Computed values

We ran ωB97M-V/C-PCM//B3LYP-D4 on the cleavage of the In–O bond by aqueous F⁻ in the In(OH)F(H$_2$O)-OIn(OH)$_2$(H$_2$O) cluster model of In$_2$O$_3$ (3 further explicit waters, etchant at 1 mol/L, a path on which the metal first binds the new group) (remark: this method missed its lab check; in ωB97M-V/SMD it lies below a neighboring minimum, so is no barrier from that side; includes the metal's uptake of water; the metal may hold too few waters; forms with a further bridge, which can be much lower, were left out) and found that its Gibbs energy of the second transition state relative to the separated reactants (In-O breaks, 25 °C) is -61.3 kJ/mol.
We ran DD-PBE0 on r²SCAN geometries on a single interstitial Mo atom in a-In$_2$O$_3$ (Fermi level at mid-gap) (remark: not checked against measurements; a learned potential made the glass; the cell was lower at charge +5, which isn't counted) and found that its most stable charge state is 6 e.
When Cl substituting for Al at the coincidence interface of NiAl(110) with bcc Ta(110) (one solute atom per 0.70 nm², matched at 2:3 surface cells, rotated by 0°, Ta strained by 0.1% and 0.1%) is calculated with DFT (r2SCAN) (remark: not checked against measurements; an idealized interface, with no sites tried inside the Ta), the segregation energy from a substitutional site in bulk NiAl (negative if bound) (most stable site) is -1.75 eV.
When gaseous WCpH2 (name: (cyclopentadienyl)dihydridotungsten) is calculated with PBE0-D3(BJ)//ωB97X-D3(BJ) (remark: not checked against measurements; a ground state's spin is unsure), the vertical ionization energy is 7.41 eV, the adiabatic ionization energy is 6.75 eV, the vertical electron affinity is 0.77 eV and the adiabatic electron affinity is 0.79 eV.
When the gas-phase dissociative electron attachment e⁻ + CrO2Br2 → CrO2Br + Br⁻ is calculated with CCSD(T)//ωB97X-D3(BJ) (remark: not checked against measurements; some of this molecule's thresholds have a large triples correction; spin-contaminated), the thermochemical threshold energy at 0 K is -0.38 eV.
When an O atom (bonded to 1 In and 2 Ga; 2.74 Å from the defect) at an O vacancy holding two H (charge 0; as two H on metals; the missing O was bonded to 1 Ga and 2 Zn; nearest metals Ga at 1.8 Å, Zn at 2.0 Å, Zn at 2.8 Å, In at 2.9 Å and Ga at 3.7 Å) in InGaZnO$_4$ (amorphous, low density, 4.75 g/cm³) is calculated with DFT (r2SCAN) (remark: not checked against measurements; a learned potential made the glass; with the core hole its sign may differ), the initial-state O 1s binding-energy shift (relative to its element's mean in the defect-free film) is -0.03 eV and the initial-state O 1s binding-energy shift (relative to the same atom without the defect) is -0.17 eV.
We ran rev-vdW-DF2 on the bond scission of adsorbed Ti(CH$_3$)$_2$ that gives Ti(CH$_3$)* and CH$_3$* on the Al-terminated (110) surface of Al$_3$Ti (remark: this method puts whole depositions too far uphill) and found that its reaction energy (each species adsorbed separately) is 0.67 eV.
We ran transition-state theory with Eckart tunneling on CCSD(T)//ωB97X-D3(BJ) on the oxo-transfer reaction RhCl(PF₃) + N₂O → RhOCl(PF₃) + N₂ in the gas phase (remark: the same calculation in ωB97M-V missed its lab check on rates; its basis overbinds saddles with such heavy atoms, so the barrier is probably too low) and found that its log10 of the rate constant in cm³ molecule⁻¹ s⁻¹ (100 °C, high-pressure limit) is -26.2, its log10 of the rate constant in cm³ molecule⁻¹ s⁻¹ (200 °C, high-pressure limit) is -23.5, its log10 of the rate constant in cm³ molecule⁻¹ s⁻¹ (300 °C, high-pressure limit) is -21.7 and its log10 of the rate constant in cm³ molecule⁻¹ s⁻¹ (400 °C, high-pressure limit) is -20.4.
We ran DFT (r2SCAN) on calcium nickel nitride (#131) and found that its lattice constant a is 3.528 Å and its lattice constant c is 7.0354 Å. Experimentally, CaNiN (P42/mmc) has a = 3.581, c = 7.01 Å (powder X-ray diffraction).
When V_In in wurtzite indium nitride (charge -3, no free-carrier scattering, 1e20 defects/cm³, averaged over directions) is calculated with HSE06 (partly with r²SCAN force constants) + T-matrix and Boltzmann transport (remark: the same calculation in r2SCAN missed its lab check on dopants that give free carriers; the defect's scattering is probably a little low; a lower structure may have been missed; this charge state may not be the stable one), the lattice thermal conductivity at 300 K (free paths limited by boundaries to 20 nm) is 7.83 W/(m K), the lattice thermal conductivity at 300 K (free paths limited by boundaries to 100 nm) is 13.6 W/(m K) and the lattice thermal conductivity at 300 K (free paths limited by boundaries to 1000 nm) is 21.8 W/(m K).
When the reaction MoCl5 → MoCl4* + Cl* at a full inhibitor layer of HCOOH (bound by HCOOH → CHO2* + ½ H2; 7.2 per nm²), less one molecule per cell, on clean Mo(110) surface (1.54 nm² cell, gas at 10 Pa) is calculated with transition-state theory on optB88-vdW//r²SCAN+rVV10 (remark: not checked against measurements; from a constrained structure, not a true saddle; the inhibitors move aside, over an unknown barrier; with estimated vibrations), the log10 of the rate constant of the reaction from the adsorbed state in s⁻¹ (400 °C) is 6.8.
When an O atom (bonded to 2 Ga and 1 Zn; 3.59 Å from the defect) at an O vacancy (charge +2; the missing O was bonded to 1 In, 1 Ga and 1 Zn; nearest metals In at 2.2 Å, Ga at 2.5 Å, Zn at 2.7 Å, Zn at 3.0 Å and Ga at 3.8 Å) in amorphous In-Ga-Zn-O (In:Ga:Zn = 1:3:2) is calculated with HSE06 on r²SCAN geometries (remark: such values missed their lab check; a learned potential made the glass; includes a lasting rearrangement of the glass), the quadrupole coupling C_Q of ¹⁷O is 6.49 MHz.
When gaseous Cu(acac)(PEt3) (acac: acetylacetonato) is calculated with PBE0-D3(BJ), the shortest Cu-O distance (centre to ligand) is 1.946 Å, the longest Cu-O distance (centre to ligand) is 1.982 Å, the Cu-P distance (centre to ligand) is 2.126 Å, the intrinsic atomic orbital charge on the central Cu is 0.61 e and the Bader charge on the central Cu is 0.54 e.
When Mg-Ti co-doped wurtzite Al$_{0.67}$Sc$_{0.33}$N with 4.17% Mg and 4.17% Ti on the cation sites (stress-free, one quasi-random Al28Sc16Ti2Mg2N48 cell, single domain) is calculated with DFT (r2SCAN) (remark: the same calculation in r2SCAN+rVV10 missed its lab check), the piezoelectric constant d33 is 25.8 pm/V, the piezoelectric constant d31 is -9.1 pm/V, the piezoelectric constant d15 is -2.1 pm/V and the piezoelectric constant d33,f of a clamped film (along c) is 13.39 pm/V.
When the band of the symmetric C-H stretch of CH3 bonded to N (2 modes per cell) at the reacting site after the step O-H* + SiMe2(NMe2)2 → O-SiMe2(NMe2)* + HNMe2 on α-cristobalite SiO2(101) with 4.9 single silanols per nm² (1.6 nm² cell) is calculated with rev-vdW-DF2 (remark: not checked against measurements; the product may have lower forms), the infrared intensity (per cell, field normal to the surface) is 35 km/mol.
We ran ωB97M-V//ωB97X-D3(BJ) on the gas-phase dissociation GeCl3(Me-amd)⁻ → GeCl2(Me-amd) + Cl⁻ (Me-amd: N,N'-dimethylacetamidinato) (remark: not checked against measurements) and found that its dissociation energy at 0 K is 1.39 eV.
We ran r²SCAN molecular dynamics on one impact of a neutral 25 eV Ar atom on Br-terminated Si(100)-(2×1) (one Br per dimer atom) (incident along the normal, aimed at a point 0.1 Å from the highest Si atom, on a line that passes 0.77 Å from Br 2.1 Å above the top and 0.10 Å from Si at the top, slab at 0 K, depths below the host's highest atom, negative above it) (remark: one trajectory, not a mean) and found that its distance from the projectile to its nearest atom (at 39.3 fs) is 2.52 Å, its distance from the projectile to its nearest atom (at 50.3 fs) is 2.13 Å, its distance from the projectile to its nearest atom (at 67 fs) is 2.49 Å, its distance from the projectile to its nearest atom (at 81.9 fs) is 3.38 Å, its distance from the projectile to its nearest atom (at 95.2 fs) is 3.96 Å and its distance from the projectile to its nearest atom (at 108.8 fs) is 4.17 Å.
When the decomposition AlH(CH$_3$)F* → Al(CH$_3$)F* + H* over Al-terminated γ-TiAl(110) is calculated with r²SCAN+rVV10//rev-vdW-DF2 (remark: the same calculation in rev-vdW-DF2 missed its lab check; the slab's lower magnetic state isn't used), the activation barrier from the adsorbed reactant is 0.01 eV and the energy of the transition state relative to the gas-phase reactant is -2.12 eV.
When bis(ethylcyclopentadienyl)ruthenium adsorbed on a full inhibitor layer of (dimethylamino)trimethylsilane (bound by SiMe3(NMe2) + H* → SiC3H9* + C2H7N; 3.0 per nm²) on hydroxylated m-ZrO$_2$($\bar{1}$11) with 4.5 bridging OH/nm² (1.33 nm² cell, gas at 10 Pa) is calculated with transition-state theory on r²SCAN+rVV10 (remark: not checked against measurements; with estimated vibrations), the log10 of the equilibrium fractional coverage by the intact molecule, ignoring reactions (250 °C) is -9.5.
When gaseous Ta(NtBu)(OH)3 (name: (tert-butylimido)trihydroxotantalum) is calculated with B2GP-PLYP-D3(BJ)//ωB97X-D3(BJ) (remark: not checked against measurements; the ion is at best metastable), the adiabatic electron affinity is -0.44 eV and the anion vertical detachment energy is 0.88 eV.
We ran r²SCAN ΔSCF on a Mo atom (bonded to 1 O at 2.21 Å, 8 Mo at 2.53 to 3.30 Å and 1 Al at 2.78 Å; 2.0 Å from the defect's centre; in the electrode's outer plane) at an O vacancy (1.2 Å outside the electrode's outer plane) in a stack of amorphous Al$_2$O$_3$ film with Mo(110) top and bottom electrodes and 6.2 × 10¹⁴ cm⁻² of extra oxygen (remark: atoms' shifts narrowly missed their lab check; one small model of the interface; the stack has a lower, rebuilt form) and found that its core-level Mo 3d5/2 binding energy (from the Fermi level, calibrated to one measured line) is 227.92 eV and its core-level Mo 3d binding-energy shift (relative to the mean line inside the electrode without the defect) is -0.15 eV.
When the reaction Mo(NtBu)2(NMe2)2 → Mo(NtBu)2(NMe2)* + NMe2* (Mo(NtBu)2(NMe2)2 = bis(tert-butylimido)bis(dimethylamido)molybdenum) at a full inhibitor layer of butanethiol (bound by BuSH → C4H9* + S* + ½ H2; 2.7 per nm²) on clean W(110) surface (1.48 nm² cell) is calculated with r²SCAN+rVV10 (remark: an unconfirmed saddle; the inhibitors move aside, over an unknown barrier), the Bader charge of the reacting W atom at the transition state is 0.51 e, the Bader charge of the reacting Mo atom at the transition state is 2.08 e and the Bader charge of the reacting N atom at the transition state is -1.17 e.
We ran DFT (PBEsol) on the Σ35 (513)[11-2] symmetric tilt grain boundary in fcc Ag (remark: not checked against measurements) and found that its work of separation is 1.90 J/m².
When MgPd2 (Pnma) (r2SCAN structure, axes b < a < c) is calculated with PBEsol + Boltzmann transport with a constant mean free path (remark: not checked against measurements), the transverse orbital magnetoresistance Δρ/ρ (averaged over three axes, with field times mean free path at 100 T nm) is 2.4 %, the transverse orbital magnetoresistance Δρ/ρ (averaged over three axes, with field times mean free path at 1000 T nm) is 51 %, the longitudinal orbital magnetoresistance Δρ/ρ (averaged over three axes, with field times mean free path at 100 T nm) is 0.99 % and the longitudinal orbital magnetoresistance Δρ/ρ (averaged over three axes, with field times mean free path at 1000 T nm) is 14 %.
When Rh$_2$YB$_2$C (#139) (r2SCAN structure) is calculated with r²SCAN + Boltzmann transport with a constant relaxation time (remark: this method missed its lab check on Hall coefficients for a constant mean free path), the ordinary weak-field Hall coefficient at 295 K (negative if electron-like) (field along a) is 1.76 ×10⁻¹⁰ m³/C, the ordinary weak-field Hall coefficient at 295 K (negative if electron-like) (field along c) is 1.30 ×10⁻¹⁰ m³/C and the ordinary weak-field Hall coefficient at 295 K (negative if electron-like) (averaged over directions) is 1.61 ×10⁻¹⁰ m³/C.
We ran r²SCAN with HSE06 band edges on $\mathrm{Mo_{Al}}$ in Al$_3$YN$_4$ (#8) (an ordered alloy, on the 2a site with 4 N neighbours at a mean 1.95 Å) (remark: less sure for a partly filled d or f shell; the host's gap may be too narrow) and found that its transition level above valence band (+2/+1) is 2.14 eV, its transition level below conduction band (+2/+1) is 1.57 eV, its transition level above valence band (+1/0) is 3.02 eV, its transition level below conduction band (+1/0) is 0.69 eV, its transition level above valence band (0/-1) is 3.49 eV and its transition level below conduction band (0/-1) is 0.22 eV.
When a free-standing 1.21 nm thick (110) film of NiAl (Pm-3m) (6 atomic layers, with 8.6 Cl atoms/nm² adsorbed in an ordered layer on the top face, 300 K, current along [1-10]) is calculated with RPBE on rescaled r²SCAN geometries (remark: not checked against measurements; the adsorbed atoms are so close that they probably repel and overlap), the ballistic conductance per width is 10.8 G₀/nm, the ballistic conductance per cross-sectional area is 0.676 ×10¹⁵ S/m², the ratio to the bulk's ballistic conductance per area is 0.678, the ratio to the bulk's conductivity (at the same constant relaxation time) is 0.488 and the ratio to the clean film's ballistic conductance (along the same crystal direction) is 0.776.
When initially bare CoSi2(111), ending in a Si-Co-Si trilayer, after adsorbing 12.8 F per nm² (1.10 nm² cell) is calculated with r²SCAN+rVV10 (remark: a rebuilt layer, which a real surface needn't reach), the mean Bader charge (added F bonded to 1 Si) is -0.86 e and the mean F-Si bond length (added F bonded to 1 Si) is 1.591 Å.
When the reaction O-H* + Hf(MeCp)2Me2 → O-Hf(MeCp)2Me* + CH4 (Hf(MeCp)2Me2 = dimethylbis(methylcyclopentadienyl)hafnium) at a full inhibitor layer of acetic acid (bound by AcOH + OH* → C2H3O2* + H2O; 6.7 per nm²), less one molecule per cell, on a-HfO$_2$ slab with 6.7 surface OH per nm² (1.19 nm² cell, gas at 10 Pa) is calculated with transition-state theory on HSE06-D3(BJ)//r²SCAN+rVV10 (remark: not checked against measurements; a surface atom is drawn up, over an unknown barrier; an unconfirmed saddle; one patch of a glass that a learned potential made; with estimated vibrations), the log10 of the net rate per site in s⁻¹, ignoring competing reactions (150 °C) is -11.4, the log10 of the net rate per site in s⁻¹, ignoring competing reactions (250 °C) is -9.7 and the log10 of the net rate per site in s⁻¹, ignoring competing reactions (350 °C) is -8.4.
We ran DFT (PBEsol) on Ca-Si codoped zincblende AlN with 4.17% and 4.17% of the cations replaced, respectively (stress-free, one quasi-random Al44Ca2Si2N48 cell) (remark: the same calculation in HSE06 missed its lab check) and found that its theoretical band gap (counting any defect levels) is 1.99 eV.
We ran PBE0-D3(BJ)//ωB97X-D3(BJ) on dissociative electron ionization of gaseous (MgBr$_2$)2 to MgBr$_2$⁺, neutral MgBr$_2$ and 2 electrons (remark: not checked against measurements) and found that its thermochemical threshold energy at 0 K is 11.90 eV.
When polar o-ZrO$_2$ with 3.12% of the cations replaced by Sr and 1.56% of the O sites left vacant as compensation ((111) film at 0% biaxial strain, one quasi-random Zr31SrO63 cell, uniform polarization reversal with oxygen crossing the cation planes, through Pbcm) is calculated with DFT (LDA) (remark: not checked against measurements), the switching barrier is 132.5 meV per formula unit, the energy of the reversed state relative to the start, with the dopants left in place is -0.1 meV per formula unit and the spontaneous polarization (half the charge switched along c) is 64.6 μC/cm².